| Crystal | Symmetry | Case | Theory | Remark | Result | lab value |
|---|---|---|---|---|---|---|
| SrLiP | P-6m2 | (11-20) surface plane, 8.5 Å film | LDA | doubtful: it includes the strain energy of another functional's geometry | surface energy per unit area 0.89 J/m2 | - |
| Mo5W2Nb5 | C2/m | neutral vacant molybdenum site (VMo) (next to 2 Mo and 6 Nb), 36-atom cell, from the pure elements | optB88-vdW | doubtful: it includes the strain energy of another functional's geometry | ΔE_f 3.21 eV | - |
| potassium hexabromoiridate(IV) | C2/m | (001) surface plane, 5.9 Å film | PBEsol | - | work function 5.74 eV | - |
| In2AlN3 | R3 | C substituting for N (site 2 of 4), 1 in 24 | PBEsol | - | total spin moment per cell 1 μB; largest on-site spin moment 0.272 μB | - |
| CuCo2VZr2 | C2/m | - | MVS | - | electronic density of states near the Fermi level (within about 0.4 eV) 1.041 states/eV per atom | - |
| AlAg2Ti | P4/mmm | (110) surface plane, 4.2 Å film | PBEsol | - | work function 4.30 eV | - |
| Ni3Si4 | C2/m | (001) surface plane, 9.0 Å film | HISS | doubtful: it includes the strain energy of another functional's geometry | surface energy per unit area 1.55 J/m2 | - |
| ZrIn2F6 | C2/m | - | PBEsol | doubtful: it relaxed to a cell whose proportions differ from the given one's by over 8% | K_0 14 GPa | - |
| aluminum antimonide | Cm | - | HISS | - | theoretical band gap E_g 0.00 eV | AlSb (F-43m): band gap = 1.6 eV |
| Sn4TeS7 | Fmm2 | - | rVV10 | - | formation energy per atom -0.38 eV/atom | - |
| GaIn2P2As | Cm | neutral indium on the gallium site (InGa) (next to 1 As and 3 P), 36-atom cell, from the pure elements | PBEsol | doubtful: it relaxed to a cell whose proportions differ from the given one's by over 8% | ΔE_f 0.24 eV | - |
| Al4CuIr3La2 | C222 | neutral aluminum interstitial (Al_i), 30-atom cell, from the pure elements | PBEsol | - | ΔE_f 1.33 eV | - |
| URhGa | P-62m | - | optB86b-vdW | - | electronic density of states near the Fermi level (within about 0.4 eV) 1.644 states/eV per atom; spin polarisation in the vicinity of the Fermi level 51.99 %; largest on-site spin moment 1.665 μB | - |
| CuKSi2 | P4/mmm | - | rVV10 | - | theoretical band gap E_g 0.23 eV | - |
| InAgZr2 | P4/mmm | (110) surface plane, 8.8 Å film | r2SCAN | - | work function 3.87 eV | - |
| ordered Ta1.5Nb2.5C3Si | P3m1 | tungsten atom occupying a tantalum lattice site (WTa) (site 3 of 3), 16.7% W | r2SCAN | - | electronic density of states near the Fermi level (within about 0.4 eV) 0.383 states/eV per atom | - |
| Al3RhMg2 | P63/mmc | neutral vacant magnesium site (VMg), 36-atom cell, from the pure elements | PBEsol | - | ΔE_f 1.77 eV | - |
| CdSc2Se4 | I41/amd | titanium atom occupying a scandium lattice site (TiSc), 1 in 8 | r2SCAN | - | substitutional energy 1.76 eV | - |
| Ti4IrCu | P4/mmm | (110) surface, 4.2 Å film | r2SCAN | - | mean nearest-neighbor separation 2.494 Å; film thickness t from the outermost nuclear positions 2.193 Å; minimum interatomic distance 2.455 Å | - |
| Ba2MgMoO6 | Fm-3m | Ca substituting for Mg, 1 in 4 | HSE06 | - | theoretical largest E_g near the Fermi energy 3.425 eV; theoretical energy gap between occupied and unoccupied states 3.425 eV | undoped Ba2MgMoO6 (Fm-3m): band gap = 2.7 eV (powder, diffuse reflectance) |
| Pd2MnO6 | P-31m | atomically thin sheet, 1 layer | HSE06 | doubtful: it includes the strain energy of another functional's geometry | formation energy per atom -0.68 eV/atom | - |
| CoRhHfSc | F-43m | (110) surface plane, 8.9 Å film | PBEsol+DMFT | - | largest screened d-shell local moment in the paramagnetic phase 0.283 μB; largest unscreened (instantaneous) d-shell local moment 1.471 μB; effective mass enhancement 1.273 | - |
| Mg3S2Se | Cc | (010) surface plane, 18.3 Å film | HSE06 | - | theoretical minimum direct band gap 4.018 eV | - |
| BiSn2Sr2 | Cmmm | (110) surface plane, 4.4 Å film | vdW-DF | - | electronic density of states near the Fermi level (within about 0.2 eV) 1.142 states/eV per atom | - |
| Sc2YN3 | P21/m | - | HSE06 | - | formation energy per atom -1.96 eV/atom | - |
| CuAuPt4 | P4/mmm | (110) surface plane, 3.9 Å film | r2SCAN | - | surface energy per unit area 1.95 J/m2 | - |
| tungstic oxide | P-421m | cobalt atom occupying a tungsten lattice site (CoW), 1 in 8 | r2SCAN | - | a-axis lattice constant 7.464 Å; lattice parameter c 3.935 Å; average bond length at the dopant site (6 nearest neighbors) 1.821 Å; per-atom volume change ΔV/V_0 -1.763 % | - |
| Al3PAs2 | Pm | tellurium atom occupying a phosphorus lattice site (TeP) (site 1 of 2), 1 in 8 | AM05 | - | theoretical largest E_g near the Fermi energy 1.274 eV; theoretical energy gap between occupied and unoccupied states 0.000 eV | - |
| CdSe | - | (10-10) film, about 11 Å thick, with S for the outermost Se | PBEsol | - | theoretical band gap E_g 1.23 eV | - |
| Ga9AgY2 | P4/mmm | neutral vacant gallium site (VGa) (site 3 of 4), 24-atom cell, from the pure elements | LDA | doubtful: it includes the strain energy of another functional's geometry | ΔE_f 1.00 eV | - |
| MgK2GeS4 | C2 | - | HSE06 | - | theoretical minimum direct band gap 4.172 eV | - |
| SmNaSe2 | R-3m | - | optPBE-vdW | - | electronic density of states near the Fermi level (within about 0.2 eV) 1.923 states/eV per atom; average Fermi velocity 0.509 10⁵ m/s; spin polarisation in the vicinity of the Fermi level 99.86 %; largest on-site spin moment 5.187 μB | - |